When NbCo2P (space group I41/amd) is calculated with PBE, the lattice parameter a is 3.542 Å and the c lattice constant is 31.84 Å.
When MgCoO2 (space group Cm) (ε_biax = +0.5% in the (100) plane) is calculated with PBE, the magnetic moment is 0.00 μB per atom.
We ran PBE+D3(BJ) on GeSe2 (space group P-3m1) and found that its incompressibility is 36 GPa.
We ran WC on WMoN2 (space group Pmm2) (+1.5% uniaxial strain along [100]) and found that its N(E) within ~0.2 eV of E_F is 0.532 states/eV per atom and its mean carrier speed at the Fermi energy is 5.320 10⁵ m/s.
We ran PBEsol on AcCl3 (space group P6_3/m) (using the AcBr3 cell parameters) and found that its total (electronic + ionic) dielectric constant is 10.2.
When MgZn2-type HfAl2 (ε_biax = +3% in the (0001) plane) is calculated with r2SCAN (remark: doubtful), the strain energy is 25.70 meV atom⁻¹.
We ran PBE on rocksalt HfC (-2% [001] uniaxial strain) (remark: without LO-TO splitting) and found that its maximum zone-center phonon frequency (no LO-TO splitting) is 491 1/cm.
When ordered W0.5Mo0.5STe (space group P-6m2) is calculated with PBE (remark: doubtful: it includes the strain energy of another functional's geometry), the ΔH_f is -0.42 eV atom⁻¹.
We ran PBEsol on ordered Na0.5Li0.5H (space group P4/mmm) and found that its m_e* is 0.45 m0.
We ran PBEsol on MnTiO3 (space group R3c) (at 4 GPa) and found that its atomic volume is 10.2 Å^3/atom. In the lab, MnTiO3 (R-3) at ambient pressure shows a volume of 10.89 Å³/atom (diffraction).
When CsCl-type LiPb is calculated with r2SCAN, the incompressibility is 36 GPa.
When ordered In0.25Ga0.25Al0.5As0.25Sb0.75 (space group Pm) is calculated with PBEsol (remark: doubtful: the gap is so narrow that the bands may be crossed or inverted), the calculated band gap is 0.04 eV.